Computed values

PET-OMat-S (machine-learned potential) predicts that V5Mo (C2/m) has a volume of 13.8 Å³/atom.

HSE12 gives IrRhPt₁₀ (C2/m) a volume of 14.9 Å³/atom.

r2SCAN+D3(BJ)-ATM gives CsClF6 (R-3) (-1.6% biaxial strain in the (0001) plane) a volume of 16.4 Å³/atom.

PET-MAD-S 1.6 (machine-learned potential) gives Ag₂Al₂TeSe₃ (Pm) a volume of 26.5 Å³/atom.

GGA-PBEsol gives Ba2RhNbO6 (Fm-3m) a volume of 13.0 Å³/atom.

HSE gives In₂B₂As₃Sb (Cm) a volume of 21.2 Å³/atom.

GGA-PBEsol predicts that chalcopyrite MgGeP₂ has a volume of 21.9 Å³/atom.

EAM (force field) predicts that NiCu₄ (I4/m) has a volume of 11.8 Å³/atom.

GGA-PBEsol gives InGa₂AlAs₄ (R3m) a volume of 24.1 Å³/atom.

OFR2 predicts that In₂Ag₂SnSb (P4mm) has a volume of 23.5 Å³/atom.

GGA-PBEsol gives NbRhAg₂ (P4/mmm) a volume of 16.0 Å³/atom.

r²SCAN gives HfNb2O7 (Pa-3) a volume of 19.4 Å³/atom.

AM05 predicts that Ca₆HfS₈ (Fm3̄m) has a volume of 23.6 Å³/atom.

PET-OMat-S (machine-learned potential) gives Y₄Se₃S₃ (Pmc2₁) a volume of 23.4 Å³/atom.

GGA-PBEsol gives Sr2Ru4Ge2AsP (Amm2) (+2% biaxial strain in the (100) plane) a volume of 18.8 Å³/atom.

GGA-PBEsol gives Sc₂AgP₂O (C2/m) a volume of 15.6 Å³/atom.

PET-OMat-S (machine-learned potential) predicts that Pb₇SnS₈ (Fm3̄m) has a volume of 26.8 Å³/atom.

PET-OMat-S (machine-learned potential) predicts that PdNiSn₄ (P4/mmm) (at 4 GPa) has a volume of 21.1 Å³/atom.

r²SCAN predicts that LaAuZn₂Ga (I4̄m2) has a volume of 20.1 Å³/atom.

In experiments on unstrained CaFeOS (P63mc), the volume is 17.29 Å³/atom (293 K, diffraction). HISS predicts that CaFeOS (P2₁) (+1.2% biaxial strain in the (100) plane) has a volume of 18.2 Å³/atom.

PET-OMat-S+D3(BJ) (machine-learned potential) gives COS (R3m) a volume of 21.2 Å³/atom.

LAK gives Zr₆PtSb₂ (P6̄2m) a volume of 22.8 Å³/atom.

r²SCAN predicts that Al₃BP₃As (Pmm2) (-0.75% biaxial strain in the (001) plane) has a volume of 18.5 Å³/atom.

r²SCAN predicts that SnSi3Ge6 (Cm) (at 2 GPa) has a volume of 22.4 Å³/atom.

In the lab, Sr2CuO3 (Immm) shows a volume of 14.54 Å³/atom (diffraction). PET-OMAD-S (machine-learned potential) gives Sr₂CuO₃ (Immm) a volume of 14.2 Å³/atom.

SevenNet-0 (machine-learned potential) gives CsRbLa₂O₄ (P6̄m2) (+1.5% biaxial strain in the (0001) plane) a volume of 21.2 Å³/atom.

GGA-PBEsol gives YTi₂InC (P4/mmm) a volume of 17.4 Å³/atom.

r2SCAN+SOC gives Mo₄Ru (I4/m) a volume of 15.3 Å³/atom.

AM05 predicts that LaTlO3 (P63/mmc) has a volume of 16.3 Å³/atom.

r2SCAN+SOC predicts that Mo₃RuCN (C2) has a volume of 12.0 Å³/atom.

r²SCAN gives PtSi₃C₃Sn (Pm) a volume of 13.7 Å³/atom.

When Nb3Pt (Pm-3n) is measured, the volume is 17.13 Å³/atom (diffraction). r²SCAN gives A15 Nb₃Pt (Pm3̄n) a volume of 17.3 Å³/atom.